Simulation summary

Q: What does HSE06 give for NbCu [P6₃/mmc]?
A: The average DOS within approximately ±0.2 eV of the Fermi level is 0.317 states/eV per atom, the average electron speed at the Fermi level is 4.397 10⁵ m/s, the modulus of rigidity (Hill average) is 41.93 GPa, the Young's modulus E in the Hill approximation is 115.7 GPa, the C11 is 199.6 GPa and the C12 is 154.6 GPa.

Task: estimate the LDA result for Ti₃Co₂In₃ [P6̄2m].
Answer: average DOS within approximately ±0.2 eV of the Fermi level 0.594 states/eV per atom

Q: What does MACE-MPA-0 (machine-learned potential) give for Ti3Cu [Pm-3n] (remark: without LO-TO splitting)?
A: The highest phonon wavenumber at q = 0 (without LO–TO splitting) is 270 cm^-1.

Task: estimate the PBEsol result for ScInSe3 [P21/m].
Answer: cell volume per atom 27 Å^3/atom

Task: estimate the HISS result for MgTi2Mo [P4/mmm].
Answer: average DOS within approximately ±0.2 eV of the Fermi level 0.610 states/eV per atom, average electron speed at the Fermi level 2.498 10⁵ m/s, C11 241.4 GPa, C12 78.25 GPa, C13 67.26 GPa and C33 102.4 GPa

Q: What does LDA give for ordered Mg₀.₇₅Cd₀.₂₅B₂ [P6/mmm] (remark: doubtful: it includes the strain energy of another functional's geometry)?
A: The mixing energy relative to MgB₂ and CdB₂ in the P6/mmm structure is 1.189 meV per atom.

Task: estimate the SevenNet-l3i5 (machine-learned potential) result for CrAu₄ [C2/m].
Answer: cell volume per atom 18 Å^3/atom

Q: What does BEEF-vdW give for BaCuSn₃ [I4mm] (-1% equibiaxial strain in (100))?
A: The cell volume per atom is 28 Å^3/atom.

Q: What does r2SCAN+D3(BJ) give for Sn₃Pt₂S₈Se₂ [P3m1] (-0.5% uniaxial deformation along [112̄0])?
A: The average transverse strain is 0.166 %.

Task: estimate the HSE06+D3(BJ) result for Zr₃S₄Te₂ [P3m1] (under biaxial strain of -3% in the (0001) plane, other dimensions fixed).
Answer: theoretical band-gap energy 0.0 eV

Q: What does GW (G₀W₀@PBEsol) give for Cs₄Cu₄Te₃Se [Cm] (-3% uniaxial deformation along [100])?
A: The theoretical minimum direct band gap is 2.481 eV.

Task: estimate the PET-OMAD-S (machine-learned potential) result for zinc blende MgTe.
Answer: cell volume per atom 33 Å^3/atom
Measurements on MgTe (P63mc) find a volume of 32.42 Å³/atom (diffraction).

Task: estimate the r2SCAN result for Al₂SiO₅ [Cmcm].
Answer: crystallographic density Dx 3.656 g/cc, mean nearest-neighbor separation 1.774 Å, lattice constant a 3.530 Å, lattice parameter b 9.182 Å, length of lattice vector c 9.083 Å and avg. NN distance at the Si site (6 neighbors) 1.799 Å
Experimentally, Al2SiO5 (β) has a density of 3.25 g/cm³.

Task: estimate the PET-MAD-S 1.6 (machine-learned potential) result for Si₅C₂Ge₂Sn [R3m].
Answer: cell volume per atom 17 Å^3/atom

Q: What does r2SCAN give for CaY₂S₃O [Cm]?
A: The crystallographic density Dx is 3.420 g/cc, the mean nearest-neighbor separation is 2.482 Å, the lattice constant a is 13.19 Å, the lattice parameter b is 3.863 Å, the length of lattice vector c is 6.580 Å and the conventional unit cell angle β is 107.1 deg.

Q: What does LDA give for CaPbSe₂ [R3̄m]?
A: The electron effective mass m* is 0.19 m0.

Task: estimate the r2SCAN result for chalcopyrite CdSnSb₂ (-2.4% equibiaxial strain in (100)).
Answer: cell volume per atom 34 Å^3/atom

Task: estimate the PBEsol result for PNS [I2₁2₁2₁] (remark: without LO-TO splitting).
Answer: highest phonon wavenumber at q = 0 (without LO–TO splitting) 1101 cm^-1

Q: What does r2SCAN give for Sr₂ZrTiO₆ [C2/m]?
A: The heat of formation is -3.6 eV atom⁻¹.

Q: What does r2SCAN give for In3GaS4Te2 [P1]?
A: The total (electronic + ionic) dielectric constant is 11.

Task: estimate the evGW@r2SCAN result for La₂OSeF₂ [R3̄m].
Answer: theoretical band-gap energy 5.4 eV

Q: What does PBEsol give for La2PdSi3 [Pmm2] (+3% biaxial strain in the (001) plane)?
A: The average DOS within approximately ±0.2 eV of the Fermi level is 0.448 states/eV per atom, the elastic strain energy is 18.65 meV per atom and the average in-plane normal stress (+ tensile, − compressive) is 4.494 GPa.

Q: What does PBEsol give for Ta₂Ge [I4/mmm] (in the unit cell of Ta₂Sn)?
A: The theoretical band-gap energy is 0.0 eV.
Experiment gives unstrained Ta2Ge (phase not stated) a band gap of 0 eV (a metal, no gap).

Task: estimate the HSE06+D3(BJ) result for ZrSn₂S₂Se₄ [P3m1].
Answer: C13 15.32 GPa, C33 45.28 GPa, C44 13.77 GPa and Hill-averaged Poisson ratio 0.237